First-principles data

Ti₃Nb₂V₂N₇ in R3m, No. 160, +1.5% biaxial strain in the (0001) plane
functional: DFT (PBEsol)
volume: 9.6 Å³/atom

SiSe2 in Ibam
functional: rev-vdW-DF2
remark: doubtful: it relaxed to a cell whose proportions differ from the given one's by over 8%
electron effective mass: 0.58 m_e

RuCo3Si8 in Cmmm, at 12 GPa
functional: r2SCAN meta-GGA
calculated band gap: 0.00 eV

Fe₇Si₂O₁₂ in C2/c, No. 15
functional: rMS-RPBEl
formation energy: -1.45 eV/atom

In₄N₂PAs in Amm2, No. 38
functional: PET-MAD-S 1.6 (machine-learned potential)
energy relative to the Pmm2 order: -6.711 meV/atom

Nb8Mn in I4/mmm
functional: MACE-MPA-0 (machine-learned potential)
remark: without LO-TO splitting
highest zone-center phonon: 233 cm-1

Cd₆ZnS₂Se₅ in R3m, No. 160
functional: Stillinger-Weber (force field)
volume: 26.1 Å³/atom

chalcopyrite cadmium silicon arsenide
functional: HSE06 hybrid DFT
calculated smallest direct gap: 1.459 eV
median energy of the optical transitions: 4.239 eV
measured: band gap = 1.55 eV (chalcopyrite, at Γ)

Ga₂AlB₂P₅ in R3m, No. 160
functional: PET-OMAD-S (machine-learned potential)
volume: 16.5 Å³/atom

Ca₂GeO₄ (calcium orthogermanate) in I4/mmm, No. 139, at 16 GPa
functional: r2SCAN meta-GGA
volume: 10.8 Å³/atom
measured: Ca2GeO4 (Pnma) at ambient pressure: volume = 14.46 Å³/atom (295 K, diffraction)

CoRh₆Pd in P4/mmm, No. 123
functional: PET-OMat-S (machine-learned potential)
bulk modulus: 214 GPa

SiBr₃ (hexabromodisilane) in R-3, No. 148
functional: HLE16
calculated smallest direct gap: 4.461 eV

Ni₅Si₂ in C2/c, No. 15
functional: optPBE-vdW
calculated band gap: 0.00 eV

RbInHf₂O₆ in P4/mmm, No. 123
functional: DFT (PBEsol)
electron effective mass: 0.44 m_e

TaSn in P6₃/mmc, No. 194
functional: r2SCAN meta-GGA
lowest optical phonon at the zone centre (negative if imaginary): -45.04 cm⁻¹

Ca₃MnN₃ in Cmcm, No. 63
functional: r2SCAN meta-GGA
remark: not the ground state
largest spin moment on one atom: 1.800 μB

MgIn2ZrN4 in Pmm2
functional: PET-OMAD-S (machine-learned potential)
lowest optical phonon at the zone centre (negative if imaginary): 72.84 cm⁻¹

SnGe₃Si₁₀ in R3m, No. 160, -2% biaxial strain in the (0001) plane
functional: DFT (PBEsol)
volume: 20.8 Å³/atom

SrIn₂SnO₆ in R-3, No. 148
functional: DFT-LDA
remark: doubtful: it includes the strain energy of another functional's geometry
formation energy: -2.21 eV/atom

CsKIn₂Pb₂ in P4mm, No. 99
functional: HSE06 hybrid DFT
calculated band gap: 0.00 eV

HfCr4Al3 in P4/mmm
functional: DFT (PBEsol)
density: 6.764 g/cm³
mean distance to the nearest neighbour: 2.633 Å
lattice constant a: 3.066 Å
lattice constant c: 12.20 Å
mean distance from the Hf site to its 14 nearest neighbours: 2.885 Å

ZrMn₆Ge₆ in P6/mmm, No. 191, spins 120° order
functional: HISS
magnetic moment: 0.00 μB/atom

AlB₃N₂P₂, 2D slab
functional: N12-SX
remark: doubtful
electron affinity: 3.19 eV

Ir₅Pd in P4/mmm, No. 123
functional: PET-OMat-S (machine-learned potential)
shear modulus (Hill average): 162.3 GPa
Young's modulus (Hill average): 411.0 GPa
elastic constant C11: 549.3 GPa
elastic constant C12: 143.2 GPa
elastic constant C13: 204.9 GPa
elastic constant C33: 437.1 GPa

PbAg₂C₂O₆ in P-3, No. 147
functional: DD-r2SCANH
calculated smallest direct gap: 5.442 eV

CaPtGa₆ in P4/mmm, No. 123
functional: DFT (PBEsol)
volume: 18.9 Å³/atom

PdBr₂ (palladium(II) bromide) in Pa-3, No. 205
functional: HISS
calculated band gap: 0.00 eV

Mn₃Si (trimanganese silicide) in Pm-3n, No. 223, at 4 GPa
functional: DFT (PBEsol)
magnetic moment: 0.38 μB/atom

Ti₅Cu₃Ga₂ in P3m1, No. 156
functional: r2SCAN meta-GGA
volume: 15.3 Å³/atom

ZrPd₂Cu in I4/mmm, No. 139, -4.5% biaxial strain in the (110) plane, other dimensions held
functional: DFT (PBEsol)
density of states within about 0.2 eV of the Fermi level: 0.356 states/eV per atom
mean Fermi velocity: 5.498 10⁵ m/s
energy relative to the unstrained cell: 95.20 meV/atom
mean in-plane stress, positive in tension: -24.84 GPa

Pt₂Co₅Ni₃ in P3m1, No. 156
functional: PET-OMat-S (machine-learned potential)
shear modulus (Hill average): 89.58 GPa
Young's modulus (Hill average): 234.2 GPa
elastic constant C11: 354.4 GPa
elastic constant C12: 150.0 GPa
elastic constant C13: 118.5 GPa
elastic constant C33: 344.5 GPa

Al₂PSb in P3m1, No. 156, on the lattice of Ga2PSb
functional: HSE12s
calculated smallest direct gap: 0.893 eV